{"compound": "TiMo3", "space_group": "Fm-3m, #225", "method": "r2SCAN+SOC", "volume per atom [Å³/atom]": 15.6}
{"compound": "TaNb7", "space_group": "I4/mmm", "method": "DFT-r2SCAN", "volume per atom [Å³/atom]": 18.0}
{"compound": "Sr2YScAg2S2Se4", "space_group": "C2/m, #12", "method": "DFT-PBEsol", "volume per atom [Å³/atom]": 22.8}
{"compound": "Nb6AlSi2C3", "space_group": "Cmcm, #63", "method": "MACE-MPA-0 (machine-learned potential)", "volume per atom [Å³/atom]": 14.2}
{"compound": "Pt2Ag", "space_group": "P-3m1, #164", "method": "MACE-MPA-0 (machine-learned potential)", "volume per atom [Å³/atom]": 16.2}
{"compound": "Ti6Bi2N", "space_group": "P-3m1, #164", "method": "DFT-r2SCAN", "volume per atom [Å³/atom]": 16.7}
{"compound": "Cs2GeCl3Br", "space_group": "Fmm2, #42", "method": "GAM", "volume per atom [Å³/atom]": 37.4}
{"compound": "ordered ZnGeSb1.5P0.5", "space_group": "C2, #5", "method": "DFT-PBEsol", "volume per atom [Å³/atom]": 25.7}
{"compound": "CsAlSe2", "space_group": "C2/c, #15", "method": "MACE-MPA-0 (machine-learned potential)", "volume per atom [Å³/atom]": 35.7}
{"compound": "NiSn4Sb5", "space_group": "Fmmm, #69", "method": "DFT-r2SCAN", "volume per atom [Å³/atom]": 26.9}
{"compound": "Y3PdPtCd4", "space_group": "Cm", "method": "DFT-r2SCAN", "volume per atom [Å³/atom]": 23.0}
{"compound": "Ru5NiIr5Co", "space_group": "Imm2", "method": "DFT-PBEsol", "volume per atom [Å³/atom]": 13.2}
{"compound": "Zr3CoSi2", "space_group": "Pnma, #62", "method": "DFT-PBEsol", "volume per atom [Å³/atom]": 17.3}
{"compound": "LaRu2P2", "space_group": "I4/mmm, #139", "method": "PET-OMat-S (machine-learned potential)", "volume per atom [Å³/atom]": 17.8}
{"compound": "Pu", "space_group": "Fddd, #70", "method": "DFT-r2SCAN", "volume per atom [Å³/atom]": 17.3, "measured": "Pu (P21/m): volume = 20.04 Å³/atom (diffraction)"}
{"compound": "GeSeTe", "space_group": "Pmm2, #25", "method": "DFT (LDA)", "volume per atom [Å³/atom]": 26.8}